Computed values

| Crystal | Space group | Case | Theory | Remark | Result | observed |
|---|---|---|---|---|---|---|
| tetragonal ordered Cs0.5K1.5MnF6 | P-4m2 | - | r2SCAN meta-GGA | - | magnetic moment per atom 0.33 μB per atom | - |
| Sr2PbO4 | I4/mmm | at 4 GPa | HSE06@PBE | - | calculated band gap Eg 2.68 eV | Sr2PbO4 (Pbam): optical gap = 1.75 eV (roughly, at room temperature, by diffuse reflectance, on a powder) |
| tetragonal LaLuAl2O6 | I-42m | - | r2SCAN meta-GGA | - | cell volume per atom 10.3 A^3/atom | - |
| SnHfSiO6 | P2 | -3% uniaxial strain along [010] | DFT-LDA | doubtful | directional harmonic mean hole mass ⟨1/mh*⟩⁻¹ 2.977 mₑ | - |
| tetragonal La2CoO4 | I4/mmm | uniaxial strain ε = -2% along [100] | DFT (PBE) | - | N(E) within ~0.2 eV of EF 0.412 states/eV per atom; spin polarization near EF -62.87 %; max. atomic spin moment ms 1.738 μB | unstrained La2CoO4 (phase not stated): ordered moment = 2.9 μB (single crystal, for Co, same in both magnetic phases, not corrected for zero-point reduction, neutron diffraction) |
| Li2ZnOSe | P4/mmm | - | r2SCAN meta-GGA | - | directional harmonic mean hole mass ⟨1/mh*⟩⁻¹ 0.352 mₑ | - |
| InBSeF4 | F-43m | - | DFT-LDA | - | cell volume per atom 12.6 A^3/atom | - |
| In2SeS | - | sheet | r2SCAN meta-GGA | doubtful | ionisation energy 6.50 eV | - |
| orthorhombic ordered W0.5Mo0.5S0.5TeSe0.5 | Pmn21 | - | PBE+D3(BJ) | - | average electron effective mass 0.42 mₑ | - |
| orthorhombic TaMo | Cmmm | - | r2SCAN meta-GGA | - | ΔHf -0.10 eV/atom | - |
| monoclinic ordered Sn0.25Ge0.75Se | Pm | uniaxial strain ε = -1% along [100] | DFT-LDA | - | cell volume per atom 22.7 A^3/atom | - |
| tetragonal SeMoO6 | P4/mmm | at 7.5 GPa | DFT (PBEsol) | - | N(E) within ~0.2 eV of EF 0.383 states/eV per atom | - |